## BeTl2GeTe4 [I-42m], ordering with I-42m symmetry, 100% of pairs unlike
DFT (PBEsol) results
average volume per atom: 28 Å³ per atom

## C2H4FNO [P-1]
PBE0 results
calculated energy band gap: 7.2 eV

## TaMoAuAl5 [Pmm2]
hybrid DFT (HSE06) results
average volume per atom: 16 Å³ per atom

## Zr2WSi2 [P4/mbm], (001) plane strained biaxially by +2.4%, remaining dimensions unchanged
TM results
DOS near E_F (about ±0.2 eV): 0.330 states/eV per atom
E_strained − E_unstrained: 26.53 meV/atom
average in-plane stress (tensile positive): 10.04 GPa

## PbMgS2 [P3m1], at 8 GPa
DFT (PBEsol) results
directional harmonic mean hole mass ⟨1/m_h*⟩⁻¹: 0.495 m_0

## SrNb2O5 [Cmmm]
MACE-MPA-0 (machine-learned potential) results
bulk modulus K: 175 GPa

## FePt3 [I4/mmm]
DFT (LDA) results
net magnetic moment μ: 0.9 μ_B/atom
lab value: Fe0.25Pt0.75 (alloy, Fm-3m): saturation moment per atom = 0.94 μB (4.2 K, magnetization)

## In5As3S3 [Pmm2], biaxially strained by +1.2% in the (010) plane
DFT (r2SCAN) results
calculated energy band gap: 0.7 eV

## ScPt5Pb2 [I4/mmm]
SCAN+rVV10 results
DOS near E_F (about ±0.2 eV): 0.574 states/eV per atom

## CS14 [R-3m]
optB88-vdW results
calculated energy band gap: 2.0 eV

## ordered ZnSe0.25Te0.75 [Cmmm]
PET-MAD-S 1.6 (machine-learned potential) results
remark: without LO-TO splitting
ω_max(Γ): 176 cm-1

## V2AlB2 [Cmmm], on the lattice of Mn2AlB2
DFT (r2SCAN) results
net magnetic moment μ: 0.2 μ_B/atom